Calculated properties

HSE06 hybrid DFT gives NiTeO3 (Pnma, No. 62) a maximum local moment m_max of 1.72 Bohr magnetons, a saturation magnetization of 0.00 T and a min(E_non-FM) − EFM of -21 meV per magnetic atom. Experimentally, NiTeO3 (Pnma) has an ordered moment of 1.88 μB (for Ni, along b, 2.5 K, neutron powder diffraction). r2SCAN meta-GGA predicts that Ca5CePd6 (Amm2, No. 38) (remark: the magnetic order is undecided) has a maximum local moment m_max of 0.99 Bohr magnetons, a saturation magnetization of 0.04 T and an unsigned degree of spin polarisation at EF of 29 %. r²SCAN+U gives Ca8CoMn8Si7O32 (Cm) (remark: the magnetic order is undecided) a maximum local moment m_max of 4.27 Bohr magnetons, a saturation magnetization of 0.24 T and a min(E_non-FM) − EFM of -45 meV per magnetic atom. r²SCAN+rVV10 predicts that TiMo3Sb4O4F36 (P1, No. 1) (remark: the magnetic order is undecided) has a maximum local moment m_max of 1.73 Bohr magnetons, a saturation magnetization of 0.03 T and a min(E_non-FM) − EFM of 0.0 meV per magnetic atom. r²SCANh predicts that CrSn7O16 (C2, No. 5) (remark: the magnetic order is undecided) has a maximum local moment m_max of 1.72 Bohr magnetons, a saturation magnetization of 0.08 T and a min(E_non-FM) − EFM of 0.0 meV per magnetic atom. r2SCAN meta-GGA gives YNi3Si2 (C2/m, No. 12) (remark: the magnetic order is undecided) a maximum local moment m_max of 0.26 Bohr magnetons, a saturation magnetization of 0.04 T, an unsigned degree of spin polarisation at EF of 0.00 % and a min(E_non-FM) − EFM of 2 meV per magnetic atom. r²SCAN+rVV10 predicts that Li3GdBr6 (C2, No. 5) (remark: the magnetic order is undecided) has a maximum local moment m_max of 6.97 Bohr magnetons, a saturation magnetization of 0.32 T and a min(E_non-FM) − EFM of 0.0 meV per magnetic atom. r2SCAN meta-GGA predicts that Ni7O8 (Fm-3m, No. 225) has a maximum local moment m_max of 1.57 Bohr magnetons, a saturation magnetization of 0.00 T and a min(E_non-FM) − EFM of -168 meV per magnetic atom.